Calculated properties

Task: estimate the DFT-PBEsol result for ordered BaSe<sub>0.75</sub>S<sub>0.25</sub> in Pm-3m.
Answer: average volume per atom 34.6 Å³/atom

Q: What does DFT-PBE give for ordered Ge<sub>0.375</sub>Si<sub>0.625</sub> in Pm (-2.4% uniaxial strain parallel to [100])?
A: The average volume per atom is 21.3 Å³/atom.

Q: What does DFT-PBE give for CaPbZr<sub>2</sub>O<sub>6</sub> in Pmm2 (under 2.5 GPa)?
A: The average volume per atom is 14.4 Å³/atom.

Task: estimate the SCC-DFTB (tight binding) result for 2H-silicon (+3.6% isotropic strain within the (0001) plane).
Answer: average volume per atom 21.5 Å³/atom
As measured, unstrained Si (Fd-3m) has a volume of 20.02 Å³/atom (300 K, diffraction).

Q: What does r2SCAN+D3(BJ) give for γ-silicon nitride (+1.5% isotropic strain within the (001) plane)?
A: The average volume per atom is 8.3 Å³/atom.
As measured, unstrained Si3N4 (P63/m) has a volume of 10.39 Å³/atom (150 K, diffraction).

Task: estimate the GFN1-xTB (tight binding) result for β-tin in I4<sub>1</sub>/amd.
Answer: average volume per atom 22.2 Å³/atom
Experiment gives Sn (I41/amd) a volume of 27.06 Å³/atom (298 K, diffraction).

Q: What does Stillinger-Weber (force field) give for ordered Cd<sub>0.5</sub>Zn<sub>0.5</sub>Te in P-4m2 (+1.6% uniaxial strain parallel to [001])?
A: The average volume per atom is 31.2 Å³/atom.

Q: What does MACE-MPA-0 (machine-learned potential) give for CdSnMgO<sub>3</sub> in Pmm2 (under 12 GPa)?
A: The average volume per atom is 12.5 Å³/atom.

Q: What does DFT-PBE give for Fe9Rh3B4 in Pm?
A: The average volume per atom is 10.4 Å³/atom.

Q: What does DFT (LDA) give for ordered Ga<sub>0.25</sub>Al<sub>0.75</sub>Sb in Pmm2 (under 8 GPa)?
A: The average volume per atom is 20.8 Å³/atom.

Task: estimate the DFT-PBEsol result for palladium diselenide (PdSe<sub>2</sub>) in Pa-3 (under 3 GPa).
Answer: average volume per atom 18.8 Å³/atom
Experimentally, PdSe2 (Pbca) at ambient pressure has a volume of 21.20 Å³/atom (diffraction).

Task: estimate the MACE-MPA-0 (machine-learned potential) result for RbCaInP<sub>2</sub> in P-4m2 (-2.4% isotropic strain within the (001) plane).
Answer: average volume per atom 33.3 Å³/atom

Task: estimate the DFT-PBE result for ZrWO<sub>5</sub> in Amm2.
Answer: average volume per atom 14.6 Å³/atom

Task: estimate the DFT-PBEsol result for In7GaAs6Sb2 in Pm (-0.8% biaxial strain in the (100) plane).
Answer: average volume per atom 28.7 Å³/atom

Task: estimate the EAM (force field) result for aluminum (Al) (under 16 GPa).
Answer: average volume per atom 14.1 Å³/atom
Experimentally, Al (Fm-3m) at ambient pressure has a volume of 16.41 Å³/atom (diffraction).

Task: estimate the DFT-PBE result for cubic SrMoO3 in Pm-3m.
Answer: average volume per atom 12.8 Å³/atom

Q: What does TPSS give for TeSO<sub>6</sub> in R-3 (under 3 GPa)?
A: The average volume per atom is 9.6 Å³/atom.

Q: What does optB88-vdW give for ordered Hf<sub>0.5</sub>Ti<sub>0.5</sub>O<sub>2</sub> in C2 (+1% isotropic strain within the (001) plane)?
A: The average volume per atom is 13.1 Å³/atom.

Task: estimate the DFT-PBEsol result for YPd<sub>3</sub>Ge in P4mm (+3% isotropic strain within the (001) plane).
Answer: average volume per atom 18.3 Å³/atom

Task: estimate the DFT-PBE result for ordered Ge<sub>0.875</sub>Si<sub>0.125</sub> in P3m1.
Answer: average volume per atom 23.4 Å³/atom

Task: estimate the DFT (LDA) result for Sc2GaAl2N5 in R3m.
Answer: average volume per atom 11.8 Å³/atom

Task: estimate the PET-OMat-S (machine-learned potential) result for Be<sub>3</sub>MnAu<sub>3</sub>Hg in R3.
Answer: average volume per atom 14.6 Å³/atom

Task: estimate the PET-OMat-S (machine-learned potential) result for NbCrN<sub>2</sub> in P4/mmm (+3% uniaxial strain parallel to [100]).
Answer: average volume per atom 10.3 Å³/atom

Task: estimate the DFT (r2SCAN) result for TaOS in Cmmm (under 8 GPa).
Answer: average volume per atom 14.8 Å³/atom

Q: What does DFT-PBE give for wurtzite aluminum antimonide in P6<sub>3</sub>mc (initial structure: wurtzite)?
A: The average volume per atom is 30.1 Å³/atom.
Experiment gives AlSb (F-43m) a volume of 28.86 Å³/atom (diffraction).

Task: estimate the DFT-PBE result for ZrHfSiGe in Pmmm.
Answer: average volume per atom 18.7 Å³/atom

Q: What does DFT-PBE give for double perovskite LiLa<sub>2</sub>RuO<sub>6</sub> (-2.25% isotropic strain within the (010) plane)?
A: The average volume per atom is 12.5 Å³/atom.
As measured, unstrained LiLa2RuO6 (P21/c) has a volume of 12.20 Å³/atom (diffraction).

Q: What does DFT (LDA) give for hydrogen chloride (HCl) in I4mm (under 1 GPa)?
A: The average volume per atom is 14.9 Å³/atom.
In experiments on HCl (Cmc21) at ambient pressure, the volume is 19.77 Å³/atom (diffraction).

Q: What does DFT-PBE give for ordered Mg<sub>0.75</sub>Zn<sub>0.25</sub>S in Cm?
A: The average volume per atom is 22.3 Å³/atom.

Task: estimate the GFN1-xTB (tight binding) result for Sn2GeSi in Pmm2 (-0.75% uniaxial strain along [100]).
Answer: average volume per atom 27.6 Å³/atom

Task: estimate the DFT-PBE result for ordered GaAs<sub>0.75</sub>P<sub>0.25</sub> in P-43m.
Answer: average volume per atom 23.0 Å³/atom

Q: What does GFN1-xTB (tight binding) give for gallium phosphide (GaP) in R-3m?
A: The average volume per atom is 23.6 Å³/atom.
As measured, GaP (F-43m) has a volume of 20.24 Å³/atom (diffraction).